Crystal & Symmetry & Case & measured & Method & Remark & Result \\
\hline
TiTaSi$_2$ & P$\bar{6}$m2 & - & - & TPSS & - & calculated band gap 0.00 eV \\
MnFeO3 & R3c & - & - & PET-OMat-S (machine-learned potential) & without LO-TO splitting & highest zone-center phonon 567 cm-1 \\
ordered WSe$_{0.5}$Te$_{1.5}$ & - & nanosheet & - & HSE06@PBE & - & calculated band gap 1.68 eV \\
potassium palladium(II) chloride & P4/mmm & +1.5% biaxial strain in the (001) plane & unstrained K2PdCl4 (P4/mmm): optical gap 1.83 eV (single crystal, 8 K, optical absorption) & DFT-r2SCAN & - & calculated smallest direct gap 1.775 eV \\
HfZrVTe$_6$ & P3m1 & - & - & PBE+D3(BJ) & - & density of states within about 0.2 eV of the Fermi level 0.487 states/eV per atom; spin polarisation near the Fermi level 42.08 %; largest spin moment on one atom 1.342 μB \\
MgCd$_4$ZnTe$_6$ & Cm & +1% biaxial strain in the (001) plane & - & DFT-r2SCAN & - & lattice constant a 15.31 Å; lattice constant b 4.622 Å; lattice constant c 12.80 Å; density 5.292 g/cm³; mean distance to the nearest neighbour 2.776 Å; shortest distance from Zn to its first shell of neighbours 2.666 Å \\
TiGe$_3$O$_8$ & C2/m & +1% biaxial strain in the (010) plane & - & PET-OMAD-S+D3(BJ) (machine-learned potential) & - & energy relative to the unstrained cell 2.178 meV/atom; mean in-plane stress, positive in tension 3.555 GPa \\
LaLuNb$_2$O$_8$ & C2 & - & - & MS2 & doubtful: it includes the strain energy of another functional's geometry & formation energy -3.20 eV/atom \\
B$_2$NP & P3m1 & - & - & DFT-r2SCAN & - & volume 8.8 Å³/atom \\
Rb$_3$Ca$_2$Cl$_7$ & I4/mmm & -2% biaxial strain in the (110) plane & - & DFT-PBEsol & - & electron effective mass 0.43 m_e \\
α-quartz germanium oxide & P3$_2$21 & +1.5% uniaxial strain along [1-100] & unstrained GeO2 (P3121): highest zone-centre phonon 960 cm⁻¹ (Raman) & DFT-PBEsol & without LO-TO splitting & highest zone-center phonon 904 cm-1 \\
ordered W$_{0.5}$Mo$_{0.5}$O$_3$ & P2$_1$ & +1% uniaxial strain along [100] & - & DFT-PBE & - & calculated smallest direct gap 1.183 eV \\
cristobalite silicon dioxide & P4$_1$2$_1$2 & - & C44 67.2 GPa (single crystal, Brillouin scattering) & PET-MAD-S 1.6 (machine-learned potential) & - & elastic constant C44 71.47 GPa \\
18R-zinc(II) sulfide & R3m & +0.5% uniaxial strain along [0001] & unstrained ZnS (phase not stated): band gap 3.7 eV (bulk) & WC & - & calculated band gap 2.32 eV \\
Mn2SeTe & P-6m2 & - & - & DFT-HSE06 & - & largest spin moment on one atom 4.388 μB \\
zinc telluride & - & - & band gap 2.28 eV (298 K) & PBE+D3(BJ) & - & calculated smallest direct gap 1.339 eV \\
TaNbO$_5$ & Cmcm & - & - & DFT-r2SCAN & - & formation energy -2.86 eV/atom \\
palladium & - & - & shear modulus 44.1 GPa (polycrystal, 293 K), Young's modulus 112 GPa, C11 227.1 GPa (fcc, 298 K), C12 176 GPa (single crystal, 300 K), C44 71.37 GPa (single crystal, 293 K, ultrasonic) & MACE-MPA-0 (machine-learned potential) & - & shear modulus (Hill average) 46.29 GPa; Young's modulus (Hill average) 125.1 GPa; elastic constant C11 170.7 GPa; elastic constant C12 125.5 GPa; elastic constant C44 74.49 GPa \\
ordered MgSn$_{0.5}$Ge$_{0.5}$O$_3$ & R3 & at 4 GPa & - & SevenNet-0 (machine-learned potential) & - & lowest optical phonon at the zone centre (negative if imaginary) 163.3 cm⁻¹ \\
Ba2SrTi3O9 & Cmmm & - & - & PBEsol+U & - & calculated smallest direct gap 2.442 eV \\
ordered W$_{0.5}$Mo$_{0.5}$S$_{1.75}$Se$_{0.25}$ & - & nanosheet, +1% biaxial strain in its plane & - & DFT-HSE06 & doubtful & electron affinity 4.01 eV \\
TiPtSi & F$\bar{4}$3m & -0.8% biaxial strain in the (001) plane & - & DFT-PBE & - & energy relative to the unstrained cell 1.393 meV/atom; mean in-plane stress, positive in tension -1.618 GPa \\
hexagonal InGaO3 & P63/mmc & - & a = 3.31, c = 12.039 Å (diffraction) & DFT-PBEsol & - & lattice constant a 3.329 Å; lattice constant c 12.06 Å; density 6.672 g/cm³; mean distance to the nearest neighbour 1.992 Å; shortest distance from In to its first shell of neighbours 2.192 Å; longest distance from In to its first shell of neighbours 2.192 Å \\
BeHg$_2$ & Amm2 & on the lattice of BeZn2 & - & TPSS & - & density of states within about 0.2 eV of the Fermi level 0.189 states/eV per atom \\
GeSi$_2$ & P3m1 & -3% uniaxial strain along [0001] & - & PW91 & without LO-TO splitting & highest zone-center phonon 491 cm-1 \\
Ge$_5$C$_3$ & P3m1 & - & - & GFN1-xTB (tight binding) & - & bulk modulus 56 GPa \\
VSi & Cmmm & - & - & MACE-MPA-0 (machine-learned potential) & without LO-TO splitting & highest zone-center phonon 347 cm-1 \\
PdZnPb$_2$O$_6$ & R3 & - & - & DFT-PBE & - & hole mass (harmonic mean over directions) 1.457 m_e \\
RuRh & Pm-3m & - & - & SCAN & doubtful & magnetic moment 1.12 μB/atom \\
skutterudite iridium triarsenide & - & - & - & DFT-r2SCAN & - & shear modulus (Hill average) 97.36 GPa; Young's modulus (Hill average) 238.2 GPa; elastic constant C11 284.9 GPa; elastic constant C12 72.73 GPa; elastic constant C44 91.94 GPa \\
Be2MnV2O6 & Pnnm & - & - & DFT-r2SCAN & - & magnetic moment 0.82 μB/atom \\
titanium mononitride & - & - & volume 9.49 Å³/atom (diffraction) & SevenNet-l3i5 (machine-learned potential) & - & volume 9.6 Å³/atom \\